Calculated properties

Crystal  Symmetry  Case  Functional  Remark  Result  measured
Mo3Nb2W3  R-3m  2/2 SL  PBEsol  -  density of states within about 0.4 eV of the Fermi level 0.464 states/eV per atom  -
BrCuO2Sr2  R-3m  -  MACE-MPA-0+D3(BJ) (machine-learned potential)  -  volume 22.0 Å³ per atom  volume 22.21 Å³/atom (diffraction)
C2NbSb  -  freestanding sheet, double layer, interlayer rotation 180°, Sb–Sb eclipsed across the interface  PBE+D3(BJ)  -  calculated smallest direct gap 1.187 eV  -
Se4SnTa  P2/m  -  LDA  -  density of states within about 0.4 eV of the Fermi level 0.379 states/eV per atom  -
kesterite-type Cu2Se4SnZn  -  -  PET-MAD-S 1.6 (machine-learned potential)  -  formation energy -0.48 eV per atom  formation enthalpy -391.91 kJ/mol, or -0.50773 eV/atom (298 K, calorimetry from elements)
MgO3Si  C2/m  -  PBE  -  volume 9.4 Å³ per atom  MgO3Si (Pbca): volume 10.39 Å³/atom (diffraction)
HfNbSi8TiV  Amm2  2/2 SL  PBEsol  -  density of states within about 0.4 eV of the Fermi level 0.460 states/eV per atom  -
Co2Zn2O2TeSe  P3m1  1 + 1 superlattice  LDA+U  -  net magnetic moment 0.70 μB per atom  -
Li4In2SbAs  P4/mmm  1 + 1 superlattice  MS2  doubtful  density of states within about 0.4 eV of the Fermi level 0.274 states/eV per atom  -
Ni3SSe  R32  2/2 SL  PBEsol  -  volume 13.7 Å³ per atom  -
TiVCo4Sn2  P4/mmm  1 + 1 superlattice  rSCAN  -  net magnetic moment 0.62 μB per atom  -
Nb2PdSi3Ti2  Pmmm  -  PET-OMAD-S (machine-learned potential)  -  bulk modulus 164 GPa  -
CHfMoN  P3m1  1/1 SL  PBE  -  formation energy -0.43 eV per atom  -
BiSbSe3  -  sheet, two layers, turned 180°, Se over Se  PBE+D3(BJ)  -  binding energy of the two layers 0.220 J/m²  -
WVSeSTe2  P3m1  2 + 2 superlattice  vdW-DF-C09  -  volume 21.6 Å³ per atom  -
S2Ta  -  freestanding sheet, 180°-twisted bilayer with S in the hollow position  r2SCAN  -  density of states within about 0.2 eV of the Fermi level 0.722 states/eV per atom  -
CHf2NTi2  I-4m2  1/1 SL  PET-OMAD-S (machine-learned potential)  -  shear modulus (Hill average) 92.73 GPa; Young's modulus (Hill average) 232.1 GPa; elastic constant C11 354.7 GPa; elastic constant C12 100.7 GPa; elastic constant C13 86.75 GPa; elastic constant C33 199.3 GPa  -
antiperovskite Sr3SnO  Pm-3m  -  PBE+D3  -  formation energy -1.54 eV per atom  -
AlAs2Bi2GaIn2  Pmm2  1/1 SL  PBEsol  -  formation energy -0.06 eV per atom  -
GaN  -  -  PET-OMat-S (machine-learned potential)  -  volume 11.8 Å³ per atom  volume 11.52 Å³/atom (diffraction)
AgBi2Cs4Li  C2/m  1/1 SL  PBE  -  calculated band gap 0.62 eV  -
Cd3STe2  Imm2  -  GLLB-SC  -  mean electron effective mass 0.11 electron masses  -
Se4TaW  P-6m2  -  PBE+D3(BJ)  -  density 9.172 g/cm³; mean distance to the nearest neighbour 2.563 Å; lattice constant a 3.350 Å; lattice constant c 12.68 Å; mean distance from Se to its 3 nearest neighbours 2.563 Å  W0.50Ta0.50Se2 (alloy, CdCl2 type, R-3m): density 8.999 g/cm³ (powder, X-ray density)
PdRh  Pmmm  3/3 SL  LDA  -  volume 13.7 Å³ per atom  -
ZnAl2S4  -  sheet, two layers, turned 180°, S over Al  PBE+D3(BJ)  -  density of states within about 0.2 eV of the Fermi level 0.111 states/eV per atom; binding energy of the two layers 0.722 J/m²  -
InN3Y2  Immm  -  PBE  -  volume 14.2 Å³ per atom  -
MoSeTe  -  freestanding sheet, 2L, θ = 0°, Se-over-hollow registry  revTPSS  -  calculated band gap 0.71 eV  -
ClZr  -  freestanding sheet  r²SCAN+rVV10  -  formation energy -1.54 eV per atom  -
Cd2GeN4Si  P3m1  1/1 SL  PBEsol  -  volume 12.7 Å³ per atom  -
C3NbTa2  P-62m  -  PBE  -  density of states within about 0.4 eV of the Fermi level 0.739 states/eV per atom  -
PdNiSeTe  P3m1  -  SevenNet-0 (machine-learned potential)  -  volume 18.9 Å³ per atom  -
MoS2Se2W  P-6m2  1/1 SL  HSE06@PBE  -  calculated band gap 1.16 eV  MoS2Se2W (alloy, P63/mmc): optical gap 1.74 eV (nanostructure, UV-Vis absorbance)